{"compound": "SrPtN", "space_group": "P4/mmm", "method": "rev-vdW-DF2", "decomposition energy (negative if stable) [meV/atom]": 21, "density of states at the Fermi energy [per eV per atom]": 0.34}
{"compound": "AlC₂NaO₆", "space_group": "R3̄", "method": "r2SCAN", "net magnetic moment μ [μB/atom]": 0.00}
{"compound": "Tl2(BH4)Cl", "space_group": "R3m", "method": "r2SCAN+rVV10", "pressure dependence of the mean index of refraction d⟨n⟩/dP [10⁻³ per GPa]": 48.41, "highest photoelastic stress coefficient [per TPa]": 142.06, "largest longitudinal-mode acousto-optic figure of merit [10⁻¹⁵ s³/kg]": 162.4, "highest value of the Brillouin figure n⁷p²/(ρv) [10⁻⁹ m² s/kg]": 1346.9}
{"compound": "Al₂BaPd₂", "space_group": "I4/mmm", "method": "r2SCAN", "theoretical density [g/cm³]": 5.92, "decomposition energy (negative if stable) [meV/atom]": 85, "cohesive energy [eV per atom]": 4.16, "density of states at the Fermi energy [per eV per atom]": 0.56}
{"compound": "C₄IrSc₃", "space_group": "Immm", "method": "r2SCAN", "volume per atom [Å³ per atom]": 11.6, "experiment": "C4IrSc3 (C2/m): volume 11.57 Å³/atom (diffraction)"}
{"compound": "Ge₃Y", "space_group": "Cmcm", "method": "anisotropic Eliashberg theory in PBEsol", "T_c obtained by solving the anisotropic Eliashberg equations [K]": 2.2}
{"compound": "ZrBr2", "space_group": "P63/mmc", "method": "r2SCAN+rVV10", "formation enthalpy [eV per atom]": -1.52, "experiment": "ZrBr2 (phase not stated): formation enthalpy -96.7 kcal/mol (298 K)"}
{"compound": "pyrite-type silicon diarsenide", "method": "r2SCAN", "average C_abs/V of a small sphere in water (λ = 700–1350 nm) [μm² per μm³]": 2.9, "average C_abs/V of a small sphere in water (λ = 400–700 nm) [μm² per μm³]": 6.4}
{"compound": "B₃K₃N₃Na", "space_group": "P3", "method": "r2SCAN", "theoretical density [g/cm³]": 1.13, "decomposition energy (negative if stable) [meV/atom]": 49, "cohesive energy [eV per atom]": 4.44, "density of states at the Fermi energy [per eV per atom]": 0.27}
{"compound": "SrAl2H2", "space_group": "P-3m1", "method": "r2SCAN", "theoretical density [g/cm³]": 2.83, "decomposition energy (negative if stable) [meV/atom]": 29, "cohesive energy [eV per atom]": 3.10, "density of states at the Fermi energy [per eV per atom]": 0.05}
{"compound": "RbKP3", "space_group": "Fmmm", "method": "r2SCAN, averaged at 300 K", "avg. m_h* [m₀]": 0.796}
{"compound": "AgLuS₂", "space_group": "P3̄m1", "method": "r2SCAN", "computed energy gap [eV]": 1.84}
{"compound": "Ba₃BiIn₉Te₂", "space_group": "I4/mmm", "method": "r2SCAN+rVV10", "computed energy gap [eV]": 0.00}
{"compound": "Cl₄I₂Pb₂Sn", "space_group": "R3̄m", "method": "r2SCAN+rVV10", "volume per atom [Å³ per atom]": 32.9}
{"compound": "Bi₂OS₂", "space_group": "P4/nmm", "method": "r2SCAN+D4", "volume per atom [Å³ per atom]": 21.8}
{"compound": "scandium oxychloride", "space_group": "Cmcm", "method": "r2SCAN", "net magnetic moment μ [μB/atom]": 0.00}
{"compound": "MgN₂O₃Ta₂", "space_group": "Cmcm", "method": "r2SCAN with independent particles and HSE06's gap, at long wavelengths", "long-wavelength birefringence in the independent-particle approximation": 0.440, "independent-particle refractive index in the long-wavelength limit": 2.34}
{"compound": "B₂PbRh₃", "space_group": "P6/mmm", "method": "r2SCAN+rVV10", "formation enthalpy [eV per atom]": -0.19}
{"compound": "bromine trichloride", "space_group": "P2₁", "method": "HSE06+D3", "computed direct band gap [eV]": 3.34, "theoretical density [g/cm³]": 2.81, "decomposition energy (negative if stable) [meV/atom]": 154}
{"compound": "C₂I₂O₆Pb₂", "space_group": "P2₁/c", "method": "HSE06", "computed direct band gap [eV]": 1.74}
{"compound": "NRbSc₂Te₂", "space_group": "P4/mmm", "method": "r2SCAN", "theoretical density [g/cm³]": 4.62, "decomposition energy (negative if stable) [meV/atom]": 178, "cohesive energy [eV per atom]": 4.55}
{"compound": "La₃NaSe₃Sn", "space_group": "Pm3̄m", "method": "r2SCAN+rVV10", "formation enthalpy [eV per atom]": -1.80}
{"compound": "GePdS₃", "space_group": "C2/m", "method": "HSE06", "computed energy gap [eV]": 2.17}
{"compound": "Al₃MgRh₄", "space_group": "Im3̄m", "method": "phonons alone in PBEsol, at 300 K", "electron mean free path λ (300 K) [nm]": 70.0}
{"compound": "alpha-lanthanum disulfide", "space_group": "P2₁/c", "method": "an independent-particle absorption spectrum (r2SCAN+rVV10, shifted to HSE06's gap)", "birefringence (λ = 589 nm)": 0.482, "real part of the complex refractive index at 589 nm": 3.01, "computed energy of the absorption threshold above the fundamental gap [eV]": 1.43}
{"compound": "As₂CuLu", "space_group": "P4/nmm", "method": "PBEsol, Reuss's bound at 300 K", "Reuss-averaged bulk modulus at room temperature (PBEsol) [GPa]": 96.8}
{"compound": "ordered Si₃I₀.₅Br₀.₅", "space_group": "P2/m", "method": "r2SCAN+D4", "minimum splitting between the top two valence bands near the VBM [eV]": 0.04, "smallest principal effective mass of holes [m₀]": 0.22, "largest principal effective mass of holes [m₀]": 3.55, "energy separation between the highest and second-highest valence bands at the VBM k-point [eV]": 0.11, "mean valence-band hole mass parallel to the layers [m₀]": 0.37, "energy separation between the CBM and the opposite-spin conduction band edge [eV]": 0.00}
{"compound": "Cu₄Li₇Si₄", "space_group": "P4̄3m", "method": "r2SCAN", "theoretical density [g/cm³]": 3.62, "decomposition energy (negative if stable) [meV/atom]": 38, "cohesive energy [eV per atom]": 3.25, "density of states at the Fermi energy [per eV per atom]": 0.29}
{"compound": "PbSe₂Ta", "space_group": "P6̄m2", "method": "r2SCAN+rVV10", "formation enthalpy [eV per atom]": -0.77}
{"compound": "PrReOsB2", "space_group": "Fdd2", "method": "r2SCAN", "volume per atom [Å³ per atom]": 15.4}
{"compound": "rock-salt YbS", "space_group": "Fm-3m", "method": "r2SCAN", "computed energy gap [eV]": 0.00, "experiment": "band gap 1.0 eV (approximate)"}
{"compound": "AlAsSe₂Zn₂", "space_group": "P3m1", "method": "r2SCAN+rVV10", "net magnetic moment μ [μB/atom]": 0.00}